Calculated properties

## CuAu-ordered InCuTe2
DFT-r2SCAN results
enthalpy of formation: -0.36 eV/atom
experiment: InCuTe2 (I-42d): formation enthalpy = -107.1 kJ/mol

## orthorhombic AuSr2Si3 (space group Fmmm), no spin
DFT-r2SCAN results
enthalpy of formation: -0.69 eV/atom

## K2CuAuCl6 (space group C2/m)
HSEsol results
enthalpy of formation: -1.16 eV/atom

## hexagonal MoBeO4 (space group P63mc)
DFT-r2SCAN results
enthalpy of formation: -2.36 eV/atom

## orthorhombic Bi2MgCaCs2 (space group Ibam)
r²SCAN+rVV10 results
enthalpy of formation: -0.78 eV/atom

## hexagonal BiYF6 (space group P-6)
DFT-r2SCAN results
enthalpy of formation: -3.52 eV/atom

## rhombohedral SnBi2Se4 (space group R-3m)
rev-vdW-DF2 results
enthalpy of formation: -0.41 eV/atom

## Fe3Co4Si (space group P4/nmm)
DFT-r2SCAN results
enthalpy of formation: -0.31 eV/atom

## K2CaPdF6 (space group R-3)
DFT-r2SCAN results
enthalpy of formation: -2.90 eV/atom

## Ba3CoTa2O9 (space group P-3m1)
r²SCAN+U results
enthalpy of formation: -3.15 eV/atom

## rhombohedral Al4ZrC4 (space group R-3m)
DFT-r2SCAN results
enthalpy of formation: -0.38 eV/atom

## monoclinic Cs3Sb7 (space group Cm)
HSEsol results
enthalpy of formation: -0.30 eV/atom

## Sc3Tl2 (space group Immm)
DFT-r2SCAN results
enthalpy of formation: -0.29 eV/atom

## orthorhombic ordered Zr0.5Ti0.5Br2 (space group Pmn21)
r²SCAN+D3 results
enthalpy of formation: -1.40 eV/atom

## rhombohedral AlScMgO4 (space group R3m)
DFT-r2SCAN results
enthalpy of formation: -3.38 eV/atom

## NbSi2N4 (space group P-3m1)
r²SCAN+rVV10 results
enthalpy of formation: -1.18 eV/atom

## triclinic LiNb2O6H (space group P1)
r²SCAN+rVV10 results
enthalpy of formation: -2.59 eV/atom

## cubic Ti2H3 (space group Pn-3m)
DFT-PBE results
enthalpy of formation: -0.43 eV/atom
experiment: TiH1.5 (alloy, Fm-3m): formation enthalpy = -98.39 kJ/mol (reaction calorimetry with H2 gas at 323 K)

## CaMgSc2O5 (space group Cmcm)
DFT-PBE results
enthalpy of formation: -3.21 eV/atom

## orthorhombic LiBF4 (space group Cmcm)
PBE0 results
enthalpy of formation: -3.10 eV/atom
experiment: LiBF4 (orthorhombic): formation enthalpy = -3.241 eV/atom (298.15 K)

## orthorhombic KOH·2H2O (space group Pmm2)
DFT-r2SCAN results
enthalpy of formation: -1.18 eV/atom
experiment: KOH(H2O)2 (phase not stated): formation enthalpy = -251.2 kcal/mol (298.15 K)

## A15 Ti3Sb
DFT-PBE results
enthalpy of formation: -0.38 eV/atom

## monoclinic Ti3Mn2LiO8 (space group C2/m)
r²SCAN+U results
enthalpy of formation: -2.83 eV/atom

## orthorhombic VRb4O3Br2 (space group Cmcm)
r²SCAN+U results
enthalpy of formation: -2.05 eV/atom